Computed values

Calculations on Mo3VS8 [#44] (+4.5% [100]/[001] shear strain) with vdW-DF yield a calculated band-gap energy of 0.0 eV.
With GFN1-xTB (tight binding), we obtain for Hf2Ti5N7 [#12] (ordered, space group C2/m, 52% unlike pairs) (remark: without LO-TO splitting) an ω_max(Γ) of 549 cm⁻¹.
Calculations on Sc2InHf2N5 [#166] (under uniaxial strain of +1% in the [11-20] direction) with MACE-MPA-0 (machine-learned potential) yield a volume of 14 Å³/atom.
In the lab, In0.5Ga0.5P (phase not stated) shows a band gap of 1.8 eV. With GW (G₀W₀@PBE), we obtain for ordered In0.5Ga0.5P [#156] a calculated band-gap energy of 1.3 eV.
As measured, GaP (zincblende, F-43m) has a formation enthalpy of -100.4 kJ/mol (298.15 K). With PBE, we obtain for GaP [#187] a ΔE_f of 0.1 eV atom⁻¹.
With PET-OMAD-S (machine-learned potential), we obtain for Co3ZnSi5 [#156] a volume of 13 Å³/atom.
With rSCAN, we obtain for K2SeBr6 [#225] a m_e* of 0.36 m_0.
Calculations on ordered Ge1.5Si1.5N4 [#6] (+4.5% [100]/[010] shear strain) with PBEsol yield a hole conductivity effective mass (directional harmonic mean) of 1.202 m_0, an energy difference ΔE with respect to the unstrained lattice of 5.353 meV/atom and a shear stress component of 3.333 GPa.
Calculations on ZrMoTe4 [#10] with HSE06 yield a calculated band-gap energy of 0.0 eV.
Experiment gives SrO (Fm-3m) a formation enthalpy of -141.1 kcal/mol (298 K). With MACE-MPA-0 (machine-learned potential), we obtain for SrO [P63/mmc] (started as wurtzite) a ΔE_f of -2.8 eV atom⁻¹.
Calculations on WTaTe4 [P-3m1] with rVV10 yield a single-crystal elastic constant C33 of 50.27 GPa and a single-crystal elastic constant C44 of 13.53 GPa.
Calculations on pyrophanite (MnTiO3) with LDA (remark: doubtful) yield a m_e* of 2.47 m_0.
Calculations on ordered Ge0.375Si0.625 [#156] ((0001)-plane biaxial strain: -1.5%) with Tersoff (force field) yield a lowest Γ-point phonon frequency excluding acoustic modes (imaginary reported as negative) of 82.39 cm⁻¹.
With r2SCAN, we obtain for half-Heusler LaPtBi a Hill shear modulus of 34.79 GPa, an aggregate Young's modulus Y (VRH) of 91.78 GPa, a single-crystal elastic constant C11 of 148.0 GPa, a single-crystal elastic constant C12 of 52.73 GPa, a single-crystal elastic constant C44 of 28.13 GPa and a Poisson's ratio from the Hill-averaged bulk and shear moduli of 0.319.
With optB88-vdW, we obtain for a sheet of ZrSSe (-1.5% biaxial strain in its plane) a m_e* of 0.38 m_0.
In experiments on AlP (cubic, F-43m), the electronic permittivity is 7.4. Calculations on wurtzite AlP [P63mc] with PBEsol yield a lowest Γ-point phonon frequency excluding acoustic modes (imaginary reported as negative) of 99.09 cm⁻¹ and a mean high-frequency relative permittivity of 8.410.
Calculations on LaMnCuIr2As12 [#2] with SevenNet-0 (machine-learned potential) yield a bulk modulus K of 109 GPa.
With PBEsol, we obtain for Ba2ScNbO6 [P4/mmm] a volume of 14 Å³/atom.
Calculations on V2HfMoSe8 [Cmmm] with SCAN yield a net magnetization of 0.3 Bohr magnetons per atom.
Calculations on trirutile-type MgTa2O6 (under uniaxial strain of +3.6% in the [001] direction) with PBEsol yield a hole conductivity effective mass (directional harmonic mean) of 1.854 m_0, an energy difference ΔE with respect to the unstrained lattice of 13.66 meV/atom and a uniaxial stress σ (positive in tension) of 10.64 GPa.
Calculations on W6PtAl [Pm-3] with PBE (remark: doubtful: it includes the strain energy of another functional's geometry) yield a ΔE_f of 0.0 eV atom⁻¹.
With PBE, we obtain for Rh3AgB4 [#25] (under uniaxial strain of +1.5% in the [001] direction) a calculated band-gap energy of 0.0 eV.
With r2SCAN, we obtain for Pb3ZrHf2O9 [#25] (remark: doubtful) a hole conductivity effective mass (directional harmonic mean) of 0.609 m_0.
Experiment gives Rb2MnS2 (Ibam) a volume of 29.44 Å³/atom (diffraction). With PBE, we obtain for Rb2MnS2 [#72] (remark: not the ground state) a volume of 31 Å³/atom.